First-principles data

r2SCAN gives stannite Cu₂ZnSiTe₄ (temperature: 300) a κL along c at 300 K (r2SCAN-BTE) of 7.15 W m-1 K-1. r2SCAN predicts that BaBe3O4 (P-62c) (temperature: 300, grain: 20) has a κL along c at 300 K (r2SCAN-BTE) of 13.27 W m-1 K-1. r2SCAN gives TaBO4 (I41/amd) (temperature: 300) a κL along c at 300 K (r2SCAN-BTE) of 52.04 W m-1 K-1. r2SCAN+rVV10 predicts that chalcopyrite zinc germanium arsenide (No. 122) (temperature: 300) has a κL along c at 300 K (r2SCAN-BTE) of 21.21 W m-1 K-1. Experiment gives ZnGeAs2 (I-42d) a thermal conductivity of 11 W/(m K) (300 K). r2SCAN gives calcium sulfate (No. 141) (temperature: 300) a κL along c at 300 K (r2SCAN-BTE) of 9.97 W m-1 K-1. As measured, CaSO4 (anhydrite, Cmcm) has a thermal conductivity of 4.76 W/(m K) (polycrystal, 298 K, mineral aggregate, average over orientations). r2SCAN predicts that LiMgB₃C₃ (No. 182) (temperature: 300) has a κL along c at 300 K (r2SCAN-BTE) of 11.29 W m-1 K-1 and a lattice thermal conductivity enhancement on isotopic purification at 300 K (r2SCAN) of 12.1 %. r2SCAN predicts that BeGaAsTe (No. 160) (temperature: 300) has a κL along c at 300 K (r2SCAN-BTE) of 34.84 W m-1 K-1. r2SCAN gives ordered Mg₀.₅Zn₀.₅S (No. 115) (temperature: 300) a κL along c at 300 K (r2SCAN-BTE) of 15.11 W m-1 K-1. r2SCAN predicts that theta-alumina (temperature: 300) has a κL along c at 300 K (r2SCAN-BTE) of 34.92 W m-1 K-1 and a r2SCAN lattice thermal conductivity to linear CTE ratio κL/α at 300 K of 8.38 MW/m. Experiment gives Al2O3 (sapphire, R-3c) a thermal conductivity of 35 W/(m K) (single crystal, along c, 311 K, high vacuum apparatus). r2SCAN+rVV10 gives calcium zinc bromide (CaZnBr₄) (No. 62) (temperature: 300) a κL along c at 300 K (r2SCAN-BTE) of 0.58 W m-1 K-1. r2SCAN+rVV10 predicts that silver indium telluride (No. 33) (temperature: 300) has a κL along c at 300 K (r2SCAN-BTE) of 1.32 W m-1 K-1. In the lab, AgInTe2 (chalcopyrite, I-42d) shows a thermal conductivity of 1.55 W/(m K). r2SCAN predicts that zirconium niobium oxide (ZrNb₃O₆) (No. 148) (temperature: 300, grain: 50) has a κL along c at 300 K (r2SCAN-BTE) of 13.82 W m-1 K-1 and a κL/κL,bulk for a grain size of 50 nm (r2SCAN, 300 K) of 34 %.